Calculated properties

compound	symmetry	case	theory	remark	result	experiment
GdSnC	P4/nmm	with the lattice vectors of GdSnO	optB86b-vdW+U	-	N(E) within ~0.2 eV of EF 0.611 states/eV per atom; maximum local spin moment 6.853 μB	-
ordered Ga0.75Al0.25P0.5Sb0.5	R3m	with the lattice vectors of Ga3AlP2As2	HSE	doubtful	calculated smallest valence-to-conduction band gap at the same k-point 0.406 eV	-
Ag4InBi3Sb4	Pm	-	GGA-PBEsol	-	N(E) within ~0.4 eV of EF 0.417 states/eV per atom	-
Ti4NbCo	P4/mmm	-	GGA-PBEsol	-	formation enthalpy -0.10 eV/atom	-
ordered In0.6Al0.4Sb0.4As0.6	R3m	-	GGA-PBEsol	-	V/N 28.5 Å^3/atom	-
ordered Sc2P0.5As0.5Bi	P2/m	-	MACE-MPA-0 (machine-learned potential)	-	isotropic shear modulus μ (Hill approximation) 37.74 GPa; E_VRH 97.23 GPa; Poisson's ratio from the Hill-averaged bulk and shear moduli 0.288; isotropic aggregate VP 4.476 km s⁻¹; S-wave velocity of the polycrystalline material 2.442 km s⁻¹; ΘD (elastic) 284.8 K	-
ordered Nb0.5Ta0.5Al	Cmmm	-	SevenNet-0 (machine-learned potential)	-	isotropic shear modulus μ (Hill approximation) 35.54 GPa; E_VRH 100.3 GPa; Poisson's ratio from the Hill-averaged bulk and shear moduli 0.412; isotropic aggregate VP 5.388 km s⁻¹; S-wave velocity of the polycrystalline material 2.089 km s⁻¹; ΘD (elastic) 275.8 K	-
VOCl	C2/m	-	HSE06+D3(BJ)	-	V/N 15.6 Å^3/atom	VOCl (Pmmn): volume = 16.44 Å³/atom (diffraction)
Sc2AlN3	I4/mmm	+2.25% uniaxial strain parallel to [001]	r²SCAN	doubtful: two programs disagree under PBEsol	lowest zone-centre optic mode frequency (negative when imaginary) 90.94 cm⁻¹	-
SrSi	Pnma	-	r²SCAN	doubtful	intrinsic resistivity at 300 K 42.1 μΩ-cm	-
GaAl2As3	P31m	-	DFT-LDA	-	calculated electronic band gap 1.09 eV	-
ordered Ba0.5Ca0.5O	P4/mmm	-	r²SCAN	-	D_calc 4.811 g/cm³; mean nearest-neighbour distance 2.618 Å; average distance from Ba to its 6 nearest neighbors 2.624 Å; average distance from Ca to its 6 nearest neighbors 2.624 Å	-
L12 ZrRh3	-	(111) in-plane biaxial strain of +3.6%	DFT-LDA	-	N(E) within ~0.2 eV of EF 0.950 states/eV per atom; average vF 4.125 10⁵ m/s; E(ε) − E(0) 54.91 meV/atom; average in-plane stress (σxx + σyy)/2 (tensile > 0) 15.45 GPa	-
SrCaGa	P4/nmm	-	HSE	-	V/N 34.7 Å^3/atom	-
MgAl2TiO6	R3	-	AM05	-	directionally averaged hole effective mass (harmonic mean) 1.838 m0	-
GaAl5N3As3	P3m1	-	HSE	-	N(E) within ~0.4 eV of EF 0.042 states/eV per atom	-
YCuMo2O8	P-1	-	r²SCAN	-	formation enthalpy -2.32 eV/atom	-
ScAu2Si2	I4/mmm	-	optPBE-vdW	-	N(E) within ~0.2 eV of EF 0.295 states/eV per atom	-
TiGaSi	Cmcm	6 GPa	r²SCAN	-	lowest zone-centre optic mode frequency (negative when imaginary) 119.3 cm⁻¹	-
Ru2RhNi	P2/m	-	r2SCAN+rVV10	-	calculated electronic band gap 0.00 eV	-
In3PBi2	P3m1	-	DFT-LDA	-	lowest zone-centre optic mode frequency (negative when imaginary) 21.69 cm⁻¹	-
ordered In0.75Al0.25Sb0.25As0.75	R3m	-	r²SCAN	without LO-TO splitting	highest-frequency Γ mode without LO–TO splitting 355 cm⁻¹	-
Ti6Al3C2N	Cm	(010) in-plane biaxial strain of -1.2%	r²SCAN	-	lowest zone-centre optic mode frequency (negative when imaginary) 178.5 cm⁻¹	-
BeO	P6_3/m	1.5 GPa	DD-r2SCANH	-	calculated smallest valence-to-conduction band gap at the same k-point 10.36 eV	BeO (wurtzite, P63mc) at ambient pressure: band gap = 10.6 eV
W2CrFe	Fm-3m	with the lattice vectors of Ta2CrFe	HSE	-	N(E) within ~0.2 eV of EF 0.376 states/eV per atom; spin polarization around the Fermi energy 16.84 %; maximum local spin moment 2.970 μB	-
Sc2SbAsO6	R3m	-	DSH	-	calculated electronic band gap 6.17 eV	-
Ti2InB2	Cmmm	-	GGA-PBEsol	-	V/N 12.3 Å^3/atom	-
CaCuO2	P4/mmm	-	GGA-PBEsol	-	V/N 11.5 Å^3/atom	-
ordered Cd0.5Zn0.5Se0.75Te0.25	C2	-	vdW-DF	-	directionally averaged hole effective mass (harmonic mean) 0.183 m0	-
CsLaLuF7	Amm2	-	r²SCAN	-	D_calc 5.094 g/cm³; mean nearest-neighbour distance 2.312 Å; unit-cell parameter a 4.454 Å; lattice constant b 7.217 Å; lattice parameter c 11.76 Å; average distance from the La site to its 7 nearest neighbors 2.363 Å	-
ordered Mg0.8Zn0.2S	I-4m2	-	r²SCAN	-	mean κ_lat (T = 300 K) 16.29 W/m-K; phonon thermal conductivity perpendicular to the c-axis at room temperature 19.64 W/m-K; average lattice thermal conductivity of the isotopically pure crystal at room temperature 17.07 W/m-K	-
RuGe	P6/mmm	-	r2SCAN+rVV10	-	V/N 16.5 Å^3/atom	-